Computed values

Task: estimate the r2SCAN result for Ti$_{3}$Ni$_{4}$Ge$_{4}$ in No. 71.
Answer: mean atomic volume 13.7 Å3/atom

Q: What does PBEsol give for α-Li$_{2}$O?
A: The mean atomic volume is 8.0 Å3/atom.
Experimentally, it has a volume of 8.18 Å³/atom (diffraction).

Q: What does r2SCAN give for AlHfNbO$_{6}$ in No. 102?
A: The mean atomic volume is 11.0 Å3/atom.

Q: What does PBEsol give for IrB in No. 62?
A: The mean atomic volume is 11.1 Å3/atom.

Task: estimate the SevenNet-l3i5 (machine-learned potential) result for Cs$_{2}$CaF$_{4}$ in No. 139.
Answer: mean atomic volume 22.3 Å3/atom

Task: estimate the r2SCAN result for VW3 in Fm-3m.
Answer: mean atomic volume 15.3 Å3/atom

Q: What does SevenNet-l3i5 (machine-learned potential) give for alpha-Ti$_{2}$O$_{3}$?
A: The mean atomic volume is 10.6 Å3/atom.
In experiments on Ti2O3 (R-3c), the volume is 10.53 Å³/atom (diffraction).

Q: What does r2SCAN give for chalcopyrite AgGaSe2 in I-42d?
A: The mean atomic volume is 24.9 Å3/atom.
Measurements on it find a volume of 24.26 Å³/atom (diffraction).

Q: What does r2SCAN+D3(BJ) give for PdSnSe$_{4}$ in No. 12?
A: The mean atomic volume is 23.3 Å3/atom.

Task: estimate the PBEsol result for Ba$_{2}$Sb$_{2}$AsP$_{3}$ in No. 1.
Answer: mean atomic volume 27.0 Å3/atom

Q: What does PBEsol give for NbPdGe in No. 62?
A: The mean atomic volume is 15.5 Å3/atom.

Q: What does LDA give for ZrSn3S7Se in Pm?
A: The mean atomic volume is 21.9 Å3/atom.

Task: estimate the SOGGA11 result for Ba$_{3}$SrCu$_{2}$As$_{2}$O$_{2}$ in No. 6.
Answer: mean atomic volume 25.1 Å3/atom

Task: estimate the HSE06 result for B-Ta$_{2}$O$_{5}$.
Answer: mean atomic volume 12.0 Å3/atom
Measurements on Ta2O5 (Pmmm) find a volume of 12.73 Å³/atom (diffraction).

Q: What does rigid-ion Morse (force field) give for Co$_{2}$TiSnO$_{6}$ in No. 146?
A: The mean atomic volume is 11.0 Å3/atom.

Q: What does vdW-DF2 give for SiSe in C2/m?
A: The mean atomic volume is 28.5 Å3/atom.